DFT results

When ordered In0.4Al0.6P0.6As0.4 (space group R3m) is calculated with PET-MAD-S 1.6 (machine-learned potential), the volume is 23.5 Å^3/atom. When Lu1 O1 Rb1 S1 (space group R3m) is calculated with MACE-MPA-0 (machine-learned potential), the volume is 21.0 Å^3/atom. We ran SevenNet-l3i5 (machine-learned potential) on GeSnO4 (space group C2) and found that its volume is 21.0 Å^3/atom. In the lab, NaYbS2 (R-3m) shows a volume of 21.68 Å³/atom (293 K, diffraction). When the sodium ytterbium sulfide NaYbS2 (space group R-3m) is calculated with GGA-PBE, the volume is 22.1 Å^3/atom. We ran GGA-PBE on hafnium monocarbide (space group P63mc) and found that its volume is 15.0 Å^3/atom. We ran PET-OMat-S (machine-learned potential) on Au2 Bi1 P1 Sr2 (space group Amm2) and found that its volume is 27.5 Å^3/atom. We ran PET-MAD-S 1.6 (machine-learned potential) on As1 Cu1 Si1 Zr1 (space group P4/nmm) and found that its volume is 16.2 Å^3/atom. When ordered Na0.5Li0.5Ta0.5Nb0.5O3 (space group R3) is calculated with LDA, the volume is 11.5 Å^3/atom.